r2SCAN gives MoTa₆ (space group #148) a lattice parameter a of 12.23 Å, a c-axis lattice parameter of 2.860 Å, a ρ of 15.88 g/cm³, a ⟨dNN⟩ of 2.795 Å and a min. internuclear distance of 2.795 Å. HSE06 gives RbAgZnS2 (space group Cmme) a lattice parameter a of 5.996 Å, a length of lattice vector b of 13.61 Å, a c-axis lattice parameter of 6.399 Å, a ρ of 4.106 g/cm³, a ⟨dNN⟩ of 2.590 Å and a mean Ag–neighbor distance (2 nearest neighbors) of 2.378 Å. HSE06 predicts that La₃SO₃ (space group #148) has a lattice parameter a of 6.988 Å, a c-axis lattice parameter of 20.72 Å, a ρ of 5.650 g/cm³, a ⟨dNN⟩ of 2.492 Å and a mean S–neighbor distance (6 nearest neighbors) of 3.027 Å. r2SCAN gives YHf2Ni9 (space group C2/m) a lattice parameter a of 8.373 Å, a length of lattice vector b of 4.834 Å and a c-axis lattice parameter of 8.323 Å. r2SCAN gives wurtzite GaP (space group #186) a lattice parameter a of 3.843 Å and a c-axis lattice parameter of 6.334 Å. As measured, GaP (P63mc) has a = 3.839, c = 6.34 Å (nanostructure, powder X-ray diffraction). r2SCAN predicts that tantalum replacing hafnium (Ta_Hf) in C15 Fe₂Hf (12.5% Ta substitution) has a lattice parameter a of 7.005 Å, an average bond length at the dopant site (16 nearest neighbors) of 2.922 Å and a volume change per atom of -1.041 %. r2SCAN gives gallium replacing silicon (Ga_Si) (5-fold site) in Ir₄VLa₂Si₃ (space group #115) (1-in-9 replacement) a lattice parameter a of 4.183 Å, a c-axis lattice parameter of 10.21 Å, an average bond length at the dopant site (5 nearest neighbors) of 2.534 Å and a volume change per atom of 0.737 %. PBEsol predicts that zinc replacing aluminum (Zn_Al) in TaAlPb₂O₆ (space group #225) (1-in-4 replacement) has a lattice parameter a of 7.866 Å, an average bond length at the dopant site (6 nearest neighbors) of 2.046 Å and a volume change per atom of 1.493 %. PBEsol predicts that nickel replacing cobalt (Ni_Co) (12-fold site) in Co₉YSi₂ (space group #141) (1-in-18 replacement) has a lattice parameter a of 9.522 Å, a c-axis lattice parameter of 6.190 Å, an average bond length at the dopant site (12 nearest neighbors) of 2.556 Å and a volume change per atom of 0.014 %. r2SCAN gives Ni substituting for Fe in FePt2Sn4 (space group P-1) (1 in 4) a lattice parameter a of 4.296 Å, a length of lattice vector b of 4.311 Å, a c-axis lattice parameter of 9.401 Å, an average bond length at the dopant site (8 nearest neighbors) of 2.690 Å and a volume change per atom of -0.669 %. r2SCAN gives yttrium replacing palladium (Y_Pd) in In₃Pd₂ (space group #164) (1-in-18 replacement) a lattice parameter a of 4.612 Å, a c-axis lattice parameter of 5.565 Å, an average bond length at the dopant site (11 nearest neighbors) of 3.049 Å and a volume change per atom of 2.652 %. r2SCAN gives bismuth replacing antimony (Bi_Sb) (site 3 of 4) in Ga₄HgSb₄Te (space group #160) (1-in-16 replacement) a lattice parameter a of 4.388 Å, a c-axis lattice parameter of 54.31 Å, an average bond length at the dopant site (4 nearest neighbors) of 2.726 Å and a volume change per atom of 0.550 %. rVV10 predicts that gold replacing silicon (Au_Si) in 1T-SiTe₂ (space group #164) (5.56% Au substitution) has a lattice parameter a of 3.848 Å, a c-axis lattice parameter of 6.704 Å, an average bond length at the dopant site (6 nearest neighbors) of 2.826 Å and a volume change per atom of 0.012 %. r²SCAN+D3(BJ) predicts that bismuth replacing selenium (Bi_Se) (site 4 of 4) in Ga₃InSe₄ (space group #186) (1-in-24 replacement) has a lattice parameter a of 3.847 Å, a c-axis lattice parameter of 32.31 Å, an average bond length at the dopant site (3 nearest neighbors) of 2.664 Å and a volume change per atom of 0.581 %. HSE06 gives Pb4Se3Te (space group P21/m) a lattice parameter a of 10.83 Å, a length of lattice vector b of 4.422 Å, a c-axis lattice parameter of 10.84 Å, a ρ of 8.092 g/cm³, a ⟨dNN⟩ of 3.089 Å and a ∠(a, c) of the conventional cell of 109.4 degrees. PBEsol gives a (112̄0) thin film of YMg₂As₂ (~11 Å thick, indexed on the ordered crystal's axes) a lattice parameter a of 6.833 Å, a length of lattice vector b of 7.438 Å, a ⟨dNN⟩ of 2.669 Å and a z_max − z_min of the atomic positions of 8.798 Å. r2SCAN gives Al substituting for Ga (site 1 of 3) in Sr2Pd3AuGa4 (space group P-4m2) (1 in 16) a lattice parameter a of 4.476 Å, a c-axis lattice parameter of 10.15 Å, an average bond length at the dopant site (4 nearest neighbors) of 2.557 Å and a volume change per atom of -0.006 %. r2SCAN gives scandium replacing hafnium (Sc_Hf) (8-fold site) in Hf₅Ge₃ (space group #193) (1-in-20 replacement) a lattice parameter a of 7.955 Å, a c-axis lattice parameter of 5.535 Å, an average bond length at the dopant site (8 nearest neighbors) of 2.806 Å and a volume change per atom of -0.024 %. r2SCAN gives MnP-type PtSi a lattice parameter a of 5.621 Å, a length of lattice vector b of 3.614 Å and a c-axis lattice parameter of 5.946 Å. As measured, it has a = 5.577, b = 3.587, c = 5.916 Å (diffraction, on the paper's own axes). r2SCAN predicts that silicon replacing germanium (Si_Ge) (site 1 of 2) in TiZrGe₂O₈ (space group #3) (1-in-4 replacement) has a lattice parameter a of 4.616 Å, a length of lattice vector b of 5.307 Å, a c-axis lattice parameter of 4.875 Å, an average bond length at the dopant site (6 nearest neighbors) of 1.821 Å and a volume change per atom of -2.148 %. HSE06 predicts that strontium replacing calcium (Sr_Ca) in davemaoite (CaSiO₃) (space group #221) (12.5% Sr substitution) has a lattice parameter a of 3.578 Å, an average bond length at the dopant site (12 nearest neighbors) of 2.557 Å and a volume change per atom of 0.885 %. r2SCAN predicts that Zn substituting for Ga in In3GaP3As (space group Amm2) (1 in 4) has a lattice parameter a of 4.131 Å, a length of lattice vector b of 8.263 Å, a c-axis lattice parameter of 11.68 Å, an average bond length at the dopant site (4 nearest neighbors) of 2.437 Å and a volume change per atom of -0.216 %. r2SCAN predicts that fluorite PaO₂ has a lattice parameter a of 5.437 Å, a ρ of 10.87 g/cm³, a ⟨dNN⟩ of 2.354 Å and a min. internuclear distance of 2.354 Å. Measurements on it find a = 5.505 Å and a density of 10.45 g/cm³ (298 K). r2SCAN gives Ir₂Lu₅ (space group #15) a lattice parameter a of 15.12 Å, a length of lattice vector b of 6.377 Å, a c-axis lattice parameter of 7.060 Å, a ρ of 12.38 g/cm³, a ⟨dNN⟩ of 2.743 Å and a ∠(a, c) of the conventional cell of 96.98 degrees. Experimentally, Ir2Lu5 (C2/c) has a = 15.062, b = 6.279, c = 7.073 Å (on the paper's own axes).